Within EV93, InB4PSb4 [I-4, No. 82] is found to have an average high-frequency dielectric constant of 14.43 and an orientationally averaged refractive index in the long-wavelength limit of 3.799. Within PBEsol+DMFT, AlCu2V [Fm-3m, No. 225] is found to have a largest lasting magnetic moment of any d shell in the paramagnetic regime of 1.791 μ_B, a largest instantaneous d-shell moment m_inst of 2.549 μ_B and a mass enhancement m*/m of 2.985. Al5Zn3Sr2 [P-4m2, No. 115] was studied in optB88-vdW (remark: doubtful), where its density of states N(E) averaged over approximately EF ± 0.2 eV equals 0.308 states/eV per atom. In experiments on CuCrO2 (R-3m), the ordered moment is 2.8 μB (for Cr, give or take 0.2, the largest moment of an elliptical helix, at 5 K, by neutron diffraction, on a single crystal). Within r²SCAN, CuCrO2 (cuprous chromite) [Cmcm, No. 63] is found to have a largest on-site spin moment of 2.555 μ_B. NbTaSc2O8 [P2, No. 3] was studied in PBEsol (remark: without LO-TO splitting), where its highest optical phonon frequency at Γ equals 812 cm⁻¹. Within HSE06, AlPt4Ti [Cmmm, No. 65] is found to have a density of states N(E) averaged over approximately EF ± 0.2 eV of 0.341 states/eV per atom. Within rMGGAC, GaNiMg [I4mm, No. 107] is found to have a density of states N(E) averaged over approximately EF ± 0.2 eV of 0.370 states/eV per atom and a Fermi velocity averaged over the Fermi surface of 6.048 10⁵ m/s. AuLaSrSTe2 [Cmcm, No. 63] (+1.6% biaxial strain in (001), no Poisson relaxation) was studied in PBEsol, where its frequency of the lowest Γ-point optical mode (negative values denote imaginary frequencies) equals 17.81 cm⁻¹. Within SevenNet-0 (machine-learned potential), AlMn2V [I4/mmm, No. 139] is found to have an average volume per atom of 12.3 Å3/atom. Cd2Ag2Sr3P4 [P-3m1, No. 164] was studied in r²SCAN, where its ΔHf equals -0.83 eV atom⁻¹. As measured, unstrained CdF2 (Fm-3m) has a volume of 13.03 Å³/atom (diffraction). cubic cadmium fluoride (-2.25% axial strain in the [111] direction) was studied in PBEsol, where its average volume per atom equals 12.9 Å3/atom. TaNbB4 [Pmma] (2 + 2 superlattice) was studied in r²SCAN, where its density of states N(E) averaged over approximately EF ± 0.4 eV equals 0.309 states/eV per atom.